Computed values

La<sub>2</sub>Fe<sub>2</sub>S<sub>5</sub> [P2<sub>1</sub>]; DFT (PBE); mean atomic volume 20.3 A^3/atom [expt.: La2Fe2S5 (Cmc21): volume = 20.85 Å³/atom (diffraction)]
NaBa<sub>2</sub>IO<sub>6</sub> [P2<sub>1</sub>]; DFT (PBE); total magnetic moment per atom 0.00 μB/atom
Ta<sub>2</sub>RhB<sub>2</sub> [P4/mnc]; DFT (PBE); heat of formation -0.68 eV/atom
Li<sub>14</sub>Si<sub>3</sub>O<sub>13</sub> [P-1]; DFT (r2SCAN); calculated density 2.38 g cm⁻³; energy relative to competing phases 31 meV/atom; cohesive energy 4.90 eV/atom